{"compound": "WIrO4", "space_group": "#65", "system": "indium incorporated on the tungsten sublattice, 1/4 substitution", "method": "DFT-PBE", "electronic DOS in a window of about ±0.4 eV centered on the Fermi energy [states/eV per atom]": 0.368}
{"compound": "Ti5NbN6", "space_group": "#12", "system": "neutral niobium on the titanium site (site 1 of 3), supercell of 36 atoms", "method": "DFT-PBEsol", "electronic DOS in a window of about ±0.4 eV centered on the Fermi energy [states/eV per atom]": 0.418}
{"compound": "TiTaSi4", "space_group": "F222", "system": "(110) surface, 4.1 Å film", "method": "DFT-r2SCAN", "E_surf [J/m^2]": 2.06}
{"compound": "SnGeS4", "space_group": "#88", "system": "nanosheet, 3 monolayers", "method": "DFT-r2SCAN", "VBM depth below vacuum [eV]": 6.10}
{"compound": "MgPb2", "space_group": "#187", "system": "gold incorporated on the magnesium sublattice, 25% Au doping", "method": "DFT-PBEsol", "lattice constant a [Å]": 3.463, "c lattice constant [Å]": 15.61, "average distance from the impurity site to the 12 nearest atoms [Å]": 3.218, "relative change in volume per atom [%]": -1.377}
{"compound": "K2NaScF6", "space_group": "#123", "method": "DFT-PBEsol", "computed band gap Eg [eV]": 5.03}
{"compound": "SiO2", "space_group": "P6322", "system": "Sn substituting for Si, 1 in 12", "method": "PBE+D3", "energy of substitution [eV]": 4.68}
{"compound": "InGaAlAs3", "space_group": "#156", "method": "r2SCAN+D3(BJ)", "remark": "doubtful: it includes the strain energy of another functional's geometry", "formation energy [eV/atom]": -0.45}
{"compound": "ilmenite NaSbO3", "space_group": "R-3", "system": "(10-11) surface, 9.0 Å film", "method": "DFT-PBE", "VBM depth below vacuum [eV]": 6.25}
{"compound": "TiAl3C3", "space_group": "#194", "system": "arsenic incorporated on the carbon sublattice (3-fold site), 1/18 substitution", "method": "PET-MAD-S 1.6 (machine-learned potential)", "energy of substitution [eV]": 0.84}
{"compound": "hexagonal Rb3Sb", "space_group": "#194", "system": "germanium incorporated on the antimony sublattice, 1/6 substitution", "method": "DFT-PBEsol", "lattice constant a [Å]": 6.276, "c lattice constant [Å]": 11.20, "average distance from the impurity site to the 11 nearest atoms [Å]": 3.918, "relative change in volume per atom [%]": 0.263}
{"compound": "In6P3As2Sb", "space_group": "P-4m2", "system": "neutral Sb-on-As antisite, 24-atom cell", "method": "DFT-PBEsol", "average nearest-neighbor outward relaxation at the defect site [Å]": 0.120, "maximum host-atom displacement [Å]": 0.123}
{"compound": "ZnSiN2", "space_group": "#156", "method": "DFT (LDA)", "computed band gap Eg [eV]": 0.65}
{"compound": "Pt2Al3", "space_group": "#164", "system": "gallium incorporated on the aluminum sublattice (11-fold site), -0.8% biaxial strain in the (0001) plane, 1/27 doping", "method": "DFT-PBEsol", "electronic DOS in a window of about ±0.4 eV centered on the Fermi energy [states/eV per atom]": 0.186}
{"compound": "tetragonal SrC2", "space_group": "#139", "system": "(110) surface plane, film thickness 11.6 Å", "method": "r2SCAN+D3(BJ)", "E_surf [J/m^2]": 0.51}
{"compound": "NaCl-type SnSe", "system": "(110) surface plane, film thickness 4.2 Å", "experimental value": "SnSe (orthorhombic (GeS-type, Pnma)): ionisation energy 4.92 eV ((100) face, XPS secondary cut-off)", "method": "DFT-PBEsol", "VBM depth below vacuum [eV]": 4.78}